Simulation summary

* EuBiW<sub>2</sub>O<sub>9</sub> in Pnma: r2SCAN+rVV10 magnetic moment 0.46 μB per atom
* La<sub>3</sub>LuSe<sub>6</sub> in Pnnm, on the r2SCAN+rVV10 structure: LC-ωPBE theoretical energy band gap 5.37 eV; vs experiment: band gap 1.26 eV (powder, diffuse reflectance)
* BaIrO3 in Pm-3m: LAK volume 13.6 Å³/atom; vs experiment: volume 13.79 Å³/atom (diffraction)
* orthorhombic GeS: r2SCAN0 (remark: of the electrons alone, at long wavelengths) refractive index (RI) 2.83, optical anisotropy Δn 0.214; vs experiment: refractive index 3.267 (at 589 nm)
* cubic BAs: revPBE unit-cell edge length a 4.833 Å; vs experiment: a = 4.778 Å (zinc blende)
* calomel (HgCl): r2SCAN+rVV10 frequency of the highest optical mode at Γ with LO–TO splitting 276 1/cm
* orthorhombic SiS<sub>2</sub>: HSE06 volume 31.8 Å³/atom; vs experiment: volume 24.96 Å³/atom (diffraction)
* Ca<sub>2</sub>CuO<sub>3</sub> in Immm: revPBE+D3 (remark: in its own antiferromagnetic order) magnetic moment 0.00 μB per atom